1. Zr4PtCu (space group P4/mmm), Au substituting for Pt, 1 in 4: r²SCAN lattice parameter a 3.294 Å, length of lattice vector c 10.97 Å, avg. dopant–NN distance (8 neighbors) 2.920 Å, relative change in volume per atom 0.583 %
2. Mo3VSe3Te5 (space group P3m1), Al_Mo defect (site 2 of 3), site fraction 1/9: rVV10 lattice parameter a 3.538 Å, length of lattice vector c 27.45 Å, avg. dopant–NN distance (6 neighbors) 2.781 Å, relative change in volume per atom 1.204 %
3. Y4ScS5 (space group I4/mmm): r²SCAN lattice parameter a 3.873 Å, length of lattice vector c 27.31 Å
4. SrPdAg4 (space group F-43m), La_Sr defect, site fraction 1/4: r²SCAN lattice parameter a 7.870 Å, avg. dopant–NN distance (16 neighbors) 3.208 Å, relative change in volume per atom 0.988 %
5. BaY2S3 (space group P-3m1), Br substituting for S (next to 3 Ba and 3 Y), 16.7% Br: r²SCAN lattice parameter a 4.029 Å, length of lattice vector c 10.64 Å, avg. dopant–NN distance (6 neighbors) 3.262 Å, relative change in volume per atom 2.973 %
6. CaTaN2 (space group R-3m): r²SCAN lattice parameter a 3.169 Å, length of lattice vector c 16.68 Å, theoretical density 8.552 g/cm3, avg. NN distance rNN 2.240 Å, average distance between Ca and its 6 nearest neighbours 2.430 Å
7. Y12Sc12ON23 (space group C2): r²SCAN lattice parameter a 10.54 Å, cell parameter along the b axis 14.06 Å, length of lattice vector c 9.448 Å
8. Ba3In3Ga2 (space group P6_3/mmc): r²SCAN lattice parameter a 6.264 Å, length of lattice vector c 14.90 Å
9. YNi4ZnSn2 (space group R-3m): r²SCAN lattice parameter a 4.217 Å, length of lattice vector c 24.70 Å, theoretical density 8.204 g/cm3, avg. NN distance rNN 2.525 Å, shortest interatomic distance d_min 2.376 Å
10. Pd7InSb2 (space group I4/mmm): r²SCAN lattice parameter a 4.039 Å, length of lattice vector c 21.96 Å, theoretical density 10.23 g/cm3, avg. NN distance rNN 2.695 Å, shortest interatomic distance d_min 2.647 Å
11. 8H-ZnS (space group P63mc): HSE06 lattice parameter a 3.836 Å, length of lattice vector c 25.07 Å [experiment: a = 3.82, c = 24.96 Å (8H)]
12. palmierite-type Sr3V2O8, Ce_Sr defect (6-fold site), site fraction 1/6: GGA-PBEsol lattice parameter a 5.579 Å, length of lattice vector c 19.93 Å, avg. dopant–NN distance (6 neighbors) 2.492 Å, relative change in volume per atom -0.718 %
13. W4MoGe5Si5 (space group P1), Bi_Ge defect (next to 2 Ge, 3 Si and 5 W), site fraction 1/10: r²SCAN lattice parameter a 4.660 Å, cell parameter along the b axis 6.592 Å, length of lattice vector c 8.076 Å, avg. dopant–NN distance (10 neighbors) 2.786 Å, relative change in volume per atom 2.775 %
14. Li2HgSnTe4 (space group I-42m), Pb_Sn defect, site fraction 1/4: r²SCAN lattice parameter a 6.432 Å, length of lattice vector c 12.82 Å, avg. dopant–NN distance (4 neighbors) 2.869 Å, relative change in volume per atom 0.574 %
15. Zr3PtPd2Al3 (space group P31m), Ni_Pd defect, site fraction 1/6: r²SCAN lattice parameter a 6.845 Å, length of lattice vector c 3.889 Å, avg. dopant–NN distance (9 neighbors) 2.695 Å, relative change in volume per atom -1.105 %
16. MgPb2S2Se (space group I4/mmm), P_Se defect, site fraction 1/5: r²SCAN lattice parameter a 4.130 Å, length of lattice vector c 17.38 Å, avg. dopant–NN distance (6 neighbors) 2.723 Å, relative change in volume per atom -0.905 %
17. CoAu2Sn4 (space group P-1): r²SCAN lattice parameter a 4.103 Å, cell parameter along the b axis 6.691 Å, length of lattice vector c 6.742 Å, theoretical density 10.19 g/cm3, avg. NN distance rNN 2.636 Å, average distance between Co and its 8 nearest neighbours 2.639 Å
18. Pt2AuZn6 (space group C2/m): r²SCAN lattice parameter a 8.549 Å, cell parameter along the b axis 3.841 Å, length of lattice vector c 8.269 Å, theoretical density 12.53 g/cm3, avg. NN distance rNN 2.668 Å, angle between the a and c axes of the conventional cell 107.1 deg
19. Heusler TiFe2Sn: HSE06 lattice parameter a 5.960 Å, theoretical density 8.729 g/cm3, avg. NN distance rNN 2.581 Å, average distance between Ti and its 8 nearest neighbours 2.581 Å [experiment: a = 6.074 Å (diffraction)]
20. Ge11Si5 (space group Cm): r²SCAN lattice parameter a 6.845 Å, cell parameter along the b axis 3.953 Å, length of lattice vector c 25.93 Å
21. NbPt12Zn3 (space group P4/mmm), Co substituting for Pt (site 2 of 5), 1 in 24: r²SCAN lattice parameter a 3.930 Å, length of lattice vector c 15.44 Å, avg. dopant–NN distance (12 neighbors) 2.718 Å, relative change in volume per atom -0.528 %
22. In6PAs2Sb3 (space group P1), Pb substituting for In (site 5 of 6), 1 in 12: r²SCAN lattice parameter a 4.473 Å, cell parameter along the b axis 7.794 Å, length of lattice vector c 11.83 Å, avg. dopant–NN distance (4 neighbors) 2.855 Å, relative change in volume per atom 1.616 %
23. Cd5SSe4 (space group I-4m2), Ga substituting for Cd (site 2 of 3), 1 in 15: r²SCAN lattice parameter a 4.300 Å, length of lattice vector c 30.35 Å, avg. dopant–NN distance (4 neighbors) 2.485 Å, relative change in volume per atom -0.205 %
24. BaMgAgGa (space group R3m): GGA-PBEsol lattice parameter a 4.699 Å, length of lattice vector c 17.17 Å, theoretical density 5.146 g/cm3, avg. NN distance rNN 2.877 Å, shortest interatomic distance d_min 2.735 Å
25. BNbO4 (space group F-43m), F_O defect, site fraction 1/16: r²SCAN lattice parameter a 7.544 Å, mean distance between the dopant and the closest atom 1.865 Å, relative change in volume per atom -2.088 %
26. PbTi3O7 (space group P2_1/m), vanadium substituting for titanium (site 3 of 3), site fraction 1/12: r²SCAN lattice parameter a 6.597 Å, cell parameter along the b axis 3.806 Å, length of lattice vector c 10.76 Å, avg. dopant–NN distance (6 neighbors) 1.983 Å, relative change in volume per atom -0.155 %
27. YTaN2 (space group R-3m), La_Y defect, site fraction 1/7: r²SCAN lattice parameter a 3.247 Å, length of lattice vector c 16.25 Å, avg. dopant–NN distance (6 neighbors) 2.498 Å, relative change in volume per atom 1.734 %
28. Ta2W2Ru (space group I4/mmm), Mn substituting for Ru, 1 in 5: r²SCAN lattice parameter a 3.175 Å, length of lattice vector c 15.98 Å, avg. dopant–NN distance (8 neighbors) 2.715 Å, relative change in volume per atom -0.664 %
29. alpha-MoB2 (space group P6/mmm), Y_Mo defect, site fraction 1/8: r²SCAN lattice parameter a 3.045 Å, length of lattice vector c 3.378 Å, avg. dopant–NN distance (12 neighbors) 2.486 Å, relative change in volume per atom 3.523 %
30. CrRu3 (space group P6_3/mmc): GGA-PBEsol lattice parameter a 5.323 Å, length of lattice vector c 4.188 Å, theoretical density 11.48 g/cm3, avg. NN distance rNN 2.581 Å, shortest interatomic distance d_min 2.581 Å
31. ZrTiMo2Si4 (space group Pmm2): r²SCAN lattice parameter a 3.047 Å, cell parameter along the b axis 7.873 Å, length of lattice vector c 5.260 Å
32. CaZn4Si3 (space group P4/mmm), As_Si defect (5-fold site), 16.7% As doping: r²SCAN lattice parameter a 4.318 Å, length of lattice vector c 7.631 Å, avg. dopant–NN distance (5 neighbors) 2.574 Å, relative change in volume per atom 2.098 %